[HSE03] ordered WS₁.₅Se₀.₅, nanosheet (remark: doubtful): ionization energy = 6.0 eV
[DFT-PBE] vacancy-ordered double perovskite Rb2SnCl6 (space group Fm-3m) (remark: without LO-TO splitting): highest Γ-point phonon frequency = 286 1/cm; vs experiment: highest zone-centre phonon 318 cm⁻¹ (at room temperature, by Raman spectroscopy, on small crystals)
[DFT-HSE06] cubic magnesium germanide, under 2 GPa pressure: computed electronic band gap = 0.5 eV; vs experiment: Mg2Ge (Fm-3m) at ambient pressure: band gap 0.54 eV (polycrystal)
[DFT-PBEsol] HfSiC2 (space group P63mc), +0.5% biaxial strain in the (10-10) plane (remark: doubtful): one-third of the trace of the high-frequency dielectric tensor = 12.97, long-wavelength refractive index n∞ averaged over polarisation directions = 3.602
[GW (G0W0@PBE)] mercury telluride (space group P3₂21, no. 154), +2.25% (0001) biaxial strain, out-of-plane dimension fixed: computed lowest direct band-gap energy E_dir = 0.887 eV; vs experiment: unstrained HgTe (F-43m): band gap 0.0 eV (300 K)
[PET-OMAD-S (machine-learned potential)] MgCdSe2 (space group P3m1): atomic volume = 27 Å³/atom
[SevenNet-0 (machine-learned potential)] 4H-silicon carbide, -2.4% (0001) biaxial strain, out-of-plane dimension fixed: total energy per atom referenced to zero strain = 21.44 meV per atom, mean biaxial stress (tension positive) = -14.51 GPa
[DFT (LDA)] HfWZn₆ (space group P4/mmm, no. 123): density of electronic states g(E) within roughly 0.2 eV on either side of the Fermi level = 0.285 states/eV per atom